Simulation summary

| Compound | Space group | Theory | Speed of sound for longitudinal waves [km/s] | v$_T$ [km/s] | Debye temperature T$_D$ [K] | measured |
|---|---|---|---|---|---|---|
| orthorhombic In$_4$Se$_3$ | Pnnm, #58 | r2SCAN | 2.93 | 1.68 | 180 | longitudinal speed of sound 3.15 km/s (polycrystal, ultrasonic measurement), transverse speed of sound 1.81 km/s (polycrystal, ultrasonic measurement), Debye temperature 198 K (from elastic constants, ultrasonic pulse-echo) |
| orthorhombic LaNiC$_2$ | Amm2, #38 | rev-vdW-DF2 | 6.08 | 3.46 | 474 | Debye temperature 445 K (orthorhombic Amm2, calorimetric, low-temperature specific heat) |
| chalcopyrite CdSnP$_2$ | - | rev-vdW-DF2 | 4.54 | 2.44 | 272 | Debye temperature 264 K (chalcopyrite) |
| tetragonal BiCuOSe | P4/nmm, #129 | optB86b-vdW | 3.81 | 1.95 | 249 | longitudinal speed of sound 3290 m/s (298 K), transverse speed of sound 1.9 km/s (298 K), Debye temperature 243 K (298 K, from elastic constants) |
| ZnTe | F-43m | OFR2 | 3.76 | 2.07 | 224 | longitudinal speed of sound 3.8 km/s (298 K), Debye temperature 225.3 K (from elastic constants, ultrasonic elastic constants at low temperature) |
| Heusler Pd$_2$HfAl | Fm$\bar{3}$m, #225 | revPBE+D3 | 4.39 | 1.58 | 212 | Debye temperature 177 K (cubic Heusler, calorimetric, heat capacity) |
| Ni3Sn-type Sc$_3$In | - | PBE | 5.10 | 2.96 | 343 | Debye temperature 343 K (from elastic constants, sound velocity) |
| hexagonal YCo$_3$B$_2$ | P6/mmm, #191 | RPBE | 7.04 | 4.09 | 604 | Debye temperature 573 K (calorimetric, specific heat) |
| tetragonal LaAu$_2$Ge$_2$ | I4/mmm, #139 | r2SCAN | 3.71 | 1.84 | 222 | - |
| fluorite-type CoSi$_2$ | - | revPBE | 7.32 | 3.67 | 517 | Debye temperature 510 K |
| sphalerite (ZnS) | - | r2SCAN+D4 | 5.54 | 2.93 | 358 | longitudinal speed of sound 5.51 km/s (β), transverse speed of sound 2.56 km/s (sphalerite), Debye temperature 310 K (sphalerite) |
| orthorhombic NdGaO$_3$ | - | PBE | 6.03 | 3.24 | 468 | Debye temperature 514.2 K (77 K, from elastic constants, ultrasonic elastic constants) |